Calculated properties

Calculations on Sr2NbPbO6 [P4/mmm] with DFT (PBEsol) yield a calculated band gap of 0.00 eV. With PBE+D3(BJ), we obtain for indium gallium aluminum phosphide (In2GaAl3P6) [P31m, #157] (remark: doubtful: it includes the strain energy of another functional's geometry) an energy of mixing from GaAlP2 and InAlP2 in the P3m1 structure of -4.954 meV/atom. Calculations on LuB2C2 [P4/mbm] with PET-MAD-S 1.6 (machine-learned potential) yield a volume of 9.8 Å³ per atom. Experiment gives it a volume of 9.76 Å³/atom (diffraction). With DFT-LDA, we obtain for the (10-10) surface of Cu2Al3 intermetallic [P-3m1, #164] (10.8 Å film) a calculated band gap of 0.00 eV. Calculations on a Zr_Hf center in ordered Hf0.25Ti0.75Si [Pm, #6] (1 in 4) with DFT (PBE) yield a substitution energy of -0.18 eV. With DFT (PBEsol), we obtain for Ti3MoN2 [C2] a density of states within about 0.4 eV of the Fermi level of 0.685 states/eV per atom. Calculations on ordered Zr0.5Ti0.5Si2 (110) [F222, #22] (4.3 Å film) with DFT (PBEsol) (remark: doubtful: it includes the strain energy of another functional's geometry) yield a surface energy of 2.02 J/m². Calculations on the (010) surface of palladium nickel germanide (PdNiGe2) [Pmc2_1, #26] (12.0 Å film) with DFT (PBEsol) yield a mean distance to the nearest neighbour of 2.396 Å, a distance between the film's outermost nuclei of 10.73 Å and a shortest distance between two atoms of 2.343 Å. With DFT (PBE), we obtain for ordered Sn0.5Ge0.5Te0.75Se0.25 [Cm, #8] a mean distance from Te to its 6 nearest neighbours of 3.139 Å and a mean distance from Se to its 6 nearest neighbours of 3.115 Å. Calculations on a Sb_Si center in ordered Ge0.75Si0.25 [P-6m2, #187] (25% Sb) with r2SCAN meta-GGA yield a lattice constant a of 3.991 Å, a lattice constant c of 13.46 Å, a mean distance from the doped site to its 4 nearest neighbours of 2.697 Å and a change in volume per atom of 5.457 %. With PET-OMat-S (machine-learned potential), we obtain for a Te_Hg⁰ center in ordered Cd0.5Hg0.5Te [R3m, #160] (28-atom cell, from the pure elements) a defect formation energy of 1.34 eV. With DFT (PBE), we obtain for the (110) surface of hafnium sulfide (HfS2) [I-42d, #122] (7.8 Å film) (remark: doubtful: the cells may differ in a second way, such as a distortion that only some of them made, so their differences needn't come from the stated change) a mean distance to the nearest neighbour of 2.410 Å, a distance between the film's outermost nuclei of 5.873 Å and a shortest distance between two atoms of 2.355 Å. With DFT (PBEsol), we obtain for ordered Sc0.5In0.5N (001) [I4_1/amd, #141] (6.8 Å film) an ionization potential of 3.89 eV. With DFT (PBEsol), we obtain for a sheet of Hf2Zr2S4TeSe3 an ionization potential of 5.33 eV. With LAK, we obtain for MgZnCd4O6 [Cm] (remark: doubtful: it includes the strain energy of another functional's geometry) an energy of formation of -1.69 eV per atom. Calculations on a V_S⁰ center in PtSSe [C2/m, #12] (36-atom cell, from the pure elements) with PET-MAD-S 1.6 (machine-learned potential) (remark: doubtful: it includes the strain energy of another functional's geometry) yield a defect formation energy of 2.21 eV. Calculations on the (0001) surface of platinum bismuth antimonide (Pt2Bi3Sb) [R-3, #148] (4.0 Å film) with DFT (PBE) (remark: doubtful) yield a density of states within about 0.2 eV of the Fermi level of 0.344 states/eV per atom. With DFT (PBE), we obtain for a Cd_Mg center in Mg3NH3 [Pm-3m, #221] (1 in 12) (remark: doubtful: it includes the strain energy of another functional's geometry) a substitution energy of 2.17 eV. With DFT (PBE), we obtain for an atomically thin sheet of 6R-TaS2 (1 layer) a density of states within about 0.2 eV of the Fermi level of 0.751 states/eV per atom. With DFT (PBE), we obtain for scandium indium aluminum nitride (ScInAlN3) [P3m1, #156] a lowest optical phonon at the zone centre (negative if imaginary) of 125.0 cm⁻¹, a mean electronic relative permittivity of 8.273, a long-wavelength refractive index (mean over directions) of 2.876 and a birefringence (extraordinary less ordinary index) of 0.005. With DFT (PBEsol), we obtain for zinc telluride (ZnTe) [P6_222, #180] a lattice constant a of 4.255 Å and a lattice constant c of 9.549 Å. With DFT (PBE), we obtain for the (100) surface of lithium nickel oxide (LiNiO2) [C2/m, #12] (7.2 Å film) a surface energy of 0.95 J/m². With revTPSS, we obtain for a thin film exposing the (11-20) face of aluminum nitride (AlN) (about 8 Å thick, with In for the outermost Al) an ionization potential of 4.83 eV. With PET-OMAD-S (machine-learned potential), we obtain for the (100) surface of η2-AlCu [C2/m] (18.7 Å film) a surface energy of 1.44 J/m². With SevenNet-0 (machine-learned potential), we obtain for L12 PtAu3 an energy of formation of 0.02 eV per atom. With DFT (PBEsol), we obtain for cadmium zinc telluride (Cd2ZnTe3) [Imm2, #44] a calculated smallest direct gap of 0.764 eV. With MACE-MPA-0 (machine-learned potential), we obtain for the (001) surface of SrRuO3 [Pnma] (8.3 Å film) a surface energy of 1.15 J/m². Calculations on β-Mn2V2O7 (010) [C2/m, #12] (12.8 Å film) with MACE-MPA-0 (machine-learned potential) yield a surface energy of 0.72 J/m². Calculations on tantalum niobium tungsten oxide (Ta2NbWO8) [P-1, #2] with DFT (PBEsol) yield a volume of 11.5 Å³ per atom. Calculations on a Si_N center (site 3 of 3) in ordered Sc0.8Al0.2N [R-3m, #166] (1 in 20) with DFT (PBEsol) yield a substitution energy of 7.38 eV. With DFT (PBE), we obtain for the (010) surface of IrCu5Al4 [C2/m] (8.0 Å film) a calculated band gap of 0.00 eV. Calculations on the (110) surface of galena (PbS) (14.6 Å film) with r2SCAN meta-GGA yield an ionization potential of 4.25 eV. Measurements on PbS (Fm-3m) find an ionisation energy of 5 eV (photoemission threshold).